{"formula": "AgSnSbS4", "sg": "Imma", "xc": "DFT-r2SCAN", "remark": "has imaginary modes; without LO-TO splitting", "highest optical phonon frequency at Γ [cm-1]": 311}
{"formula": "Ba3La2MoO9", "sg": "P-3m1", "xc": "DFT-r2SCAN", "remark": "has imaginary modes; without LO-TO splitting", "highest optical phonon frequency at Γ [cm-1]": 812}
{"formula": "Sr2SnO4", "sg": "Pbam", "xc": "DFT-r2SCAN", "remark": "without LO-TO splitting", "highest optical phonon frequency at Γ [cm-1]": 604}
{"formula": "ZnAs", "sg": "P-1", "xc": "DFT-r2SCAN", "remark": "without LO-TO splitting", "highest optical phonon frequency at Γ [cm-1]": 256}
{"formula": "MgSnSe2", "sg": "R-3m", "xc": "DFT-r2SCAN", "remark": "without LO-TO splitting", "highest optical phonon frequency at Γ [cm-1]": 229}
{"formula": "Cu2HfTe2S", "sg": "C2/m", "xc": "DFT-r2SCAN", "remark": "without LO-TO splitting", "highest optical phonon frequency at Γ [cm-1]": 300}
{"formula": "LaNbO4", "sg": "Cmc21", "xc": "DFT-r2SCAN", "remark": "without LO-TO splitting", "highest optical phonon frequency at Γ [cm-1]": 803, "experimental value": "LaNbO4 (C2/c): highest zone-centre phonon = 803 cm⁻¹ (at room temperature, by Raman spectroscopy, on a polycrystal)"}
{"formula": "TiSn2O4", "sg": "P42/mbc", "xc": "DFT-r2SCAN", "remark": "without LO-TO splitting", "highest optical phonon frequency at Γ [cm-1]": 653}
{"formula": "BaHf(PO4)2", "sg": "P-3", "xc": "DFT-r2SCAN", "remark": "without LO-TO splitting", "highest optical phonon frequency at Γ [cm-1]": 1199}
{"formula": "La3Zn2Sb3O14", "sg": "R-3m", "xc": "DFT-r2SCAN", "remark": "has imaginary modes; without LO-TO splitting", "highest optical phonon frequency at Γ [cm-1]": 748}
{"formula": "K2VF5·H2O", "sg": "C2/c", "xc": "r2SCAN+U", "remark": "has imaginary modes; without LO-TO splitting", "highest optical phonon frequency at Γ [cm-1]": 3354}
{"formula": "BaBi2F12", "sg": "P1", "xc": "r2SCAN+rVV10", "remark": "without LO-TO splitting", "highest optical phonon frequency at Γ [cm-1]": 603}